Compound & Symmetry & Case & Theory & Remark & Result & expt. \\
\hline
Zr$_{3}$GeN$_{2}$ & P6$_{3}$/mmc & S interstitial defect ($\mathrm{S_{i}}$) & r2SCAN & with one Ge atom pushed out of its site & partial atomic volume of a single added S atom 11.4 Å3 & - \\
CaY$_{2}$O$_{4}$ (calcium yttrium oxide) & Pnma & - & HSE06 & - & calculated direct gap E$_{g}$^dir 5.38 eV; bandgap calculated with spin–orbit coupling (SOC) 5.38 eV; calculated density 4.84 g cm⁻³; formation energy with respect to competing phases 69 meV atom⁻¹ & - \\
La$_{2}$I$_{2}$Cl (0001) & R$\bar{3}$m & - & r2SCAN+rVV10 & - & surface energy 0.11 J m-2 & - \\
Sn2Sb2Se4S & P-3m1 & - & HSE06+D3 & - & atomic volume 25.2 Å³/atom & - \\
beta-YAl3 & R-3m & (20-25) surface & r2SCAN & - & surface energy 1.31 J m-2 & - \\
Ta$_{3}$Al$_{2}$N (tantalum aluminum nitride) & P4$_{1}$32 & S interstitial defect ($\mathrm{S_{i}}$) & r2SCAN & - & partial atomic volume of a single added S atom 22.7 Å3; ΔM$_{tot}$ of the cell on adding one S atom 0.00 μB & - \\
Ru₂CeB₂ & Fddd & - & r2SCAN & - & maximum atomic magnetic moment μ$_{max}$ 0.65 μB; magnetization 0.00 T; magnitude of the spin polarization at the Fermi level 0.00 %; lowest energy among non-FM spin configurations, referenced to FM -12 meV per magnetic atom & - \\
SrAgAs (strontium silver arsenide) & P6$_{3}$/mmc & (10$\bar{1}$2)-oriented surface & RPBE & - & DFT-RPBE adsorption energy E$_{ads}$ of O 0.169 eV; E$_{ads}$ of OOH (RPBE) 2.28 eV; ΔE_O* − ΔE_OOH* from RPBE -2.12 eV & - \\
CdAlAsSe & Pca2$_{1}$ & - & a search for surface states (r2SCAN) & - & calculated portion of the bandgap spanned by surface states 0.00 eV; calculated extent of occupied surface states into the band gap 0.00 eV; calculated in-gap extent of unoccupied surface states below the bulk CBM 0.00 eV & - \\
SrGe(BO$_{3}$)$_{2}$ & R$\bar{3}$ & - & DD-r2SCANH with spin-orbit coupling & - & DD-r2SCANH minimum direct gap minus fundamental gap 0.31 eV & - \\
MnPt$_{5}$Ge (manganese platinum germanide) & P4/mmm & neutral vacant Mn site (VMn), under manganese-rich conditions & r2SCAN & - & formation energy E$_{f}$ 3.35 eV & - \\
Cu$_{2}$ZrSe$_{2}$S & C2/m & - & r2SCAN & - & compression modulus 55 GPa & - \\
ilmenite-type ZnGeO$_{3}$ & R$\bar{3}$ & - & r2SCAN & - & calculated density 6.24 g cm⁻³; formation energy with respect to competing phases 16 meV atom⁻¹; E$_{coh}$ 4.50 eV per atom & - \\
Ga$_{3}$VO$_{7}$ (gallium vanadium oxide) & R3m & - & r2SCAN & - & E$_{form}$ -2.20 eV per atom & - \\
Cu$_{2}$CdGeSe$_{3}$S (010) & Cm & - & r2SCAN+rVV10 & - & surface energy 0.64 J m-2 & - \\
Ni-Sn compound Ni$_{3}$Sn & P6$_{3}$/mmc & - & PBEsol & - & calculated band gap E$_{g}$ 0.00 eV & band gap 0 eV (metallic, no gap) \\